PdH (space group Fm-3m) by MACE-MPA-0 (machine-learned potential) -> cell volume per atom 9.0 A^3/atom [experiment: volume 8.52 Å³/atom (diffraction)]
Cs₂Ga₂SO₃ (space group R-3m) by SevenNet-0 (machine-learned potential) -> bulk modulus B 57 GPa
CSi₃O₈ (space group P3m1) by DFT (r2SCAN) -> electron effective mass m* 0.59 m₀
MnFeNi₂ (space group Pmmm), at the lattice parameters of MnFePt₂ by DFT-PBEsol -> mean NN distance 2.635 Å, mean distance d_avg of the 12 nearest atoms from the Ni site 2.680 Å
V2WTiO8 (space group Pm) by DFT-PBE -> calculated density 5.971 g/cm3, mean NN distance 1.921 Å, lattice parameter a 4.686 Å, b-axis length 2.918 Å, lattice parameter c 9.389 Å, conventional unit cell angle β 91.01 °
VRu5Co4 (space group P4/mmm) by DFT-PBEsol -> calculated density 10.74 g/cm3, mean NN distance 2.497 Å, lattice parameter a 2.990 Å, lattice parameter c 13.70 Å, average distance from the Ru site to its first coordination shell 2.613 Å
InGaAsSb (space group Cm), +3% equibiaxial strain in (010) by PBE+D3(BJ) -> calculated VBM–CBM gap 0.00 eV
Ge₅Sn₃ (space group P3m1), -2.4% uniaxial deformation along [0001] by DFT-PBE -> uniaxial stress σ (positive in tension) -2.536 GPa
MoPt2-type VPt2 (space group Immm) by DFT-PBE (remark: without LO-TO splitting) -> top zone-centre optical mode 215 cm^-1
GaAl₂AsSb₂ (space group P3m1), -2.25% equibiaxial strain in (0001) by SevenNet-0 (machine-learned potential) -> strain energy 7.855 meV per atom, average in-plane stress (tensile positive) -2.058 GPa
PbSi7C8 (space group P3m1) by DFT-PBE (remark: doubtful: it includes the strain energy of another functional's geometry) -> ΔEf 0.09 eV/atom
Ba₂CuTeO₆ (space group I4/m), at the lattice parameters of Sr₂CuTeO₆ by DFT-PBE -> maximum local spin moment 0.750 μ_B
Mn₃ZnO₄ (space group R-3m) by DFT-PBE (remark: doubtful: it includes the strain energy of another functional's geometry) -> ΔEf -1.24 eV/atom
Pt3In3Sn2 (space group Pm) by DFT-PBEsol -> cell volume per atom 20.5 A^3/atom
As₂STe₂ (space group R3m), at the lattice parameters of Sb₂STe₂ by PBEsol+D3(BJ) -> hole effective mass mh* harmonically averaged over directions 0.375 m₀
Pb4S3Se (space group R-3m) by PET-OMat-S (machine-learned potential) -> cell volume per atom 27.8 A^3/atom
mu-Nb₇Co₆, +4.5% equibiaxial strain in (0001) by DFT-PBE -> mean density of states in a window of roughly ±0.4 eV centred on EF 1.157 states/eV per atom, strain energy 57.47 meV per atom, average in-plane stress (tensile positive) 13.68 GPa
BaSrHfZrO₆ (space group P4₂/mmc) by DFT (r2SCAN) (remark: doubtful: it includes the strain energy of another functional's geometry) -> energy per atom referenced to the F-43m atomic arrangement 0.255 meV per atom
cubic perovskite PbTiO₃, initialized in Pm-3m symmetry by PBE0 (remark: doubtful: it includes the strain energy of another functional's geometry) -> relative energy E_rel (reference: P4mm structure) 31.96 meV per atom
Mn₂PCl (space group P3m1), alternating spin-up and spin-down (11-20) planes by DFT-PBEsol -> total magnetic moment per atom 0.00 Bohr magnetons per atom
MgZnCl₄ (space group C2/m) by PBE+D3(BJ) -> lattice parameter a 11.87 Å, b-axis length 3.584 Å, lattice parameter c 6.199 Å, calculated density 2.961 g/cm3, mean NN distance 2.478 Å, conventional unit cell angle β 100.0 °
Sn₆SSe₃Te₂ (space group C2/m), -2.4% equibiaxial strain in (001) by DFT (r2SCAN) -> cell volume per atom 27.7 A^3/atom
HfGeO4 (space group I41/a), -1% uniaxial strain along [100] by DFT-PBE (remark: doubtful) -> electron effective mass m* 0.72 m₀
cubic BaTiO₃, -3.6% uniaxial deformation along [110] by TPSS (remark: doubtful) -> hole effective mass mh* harmonically averaged over directions 0.577 m₀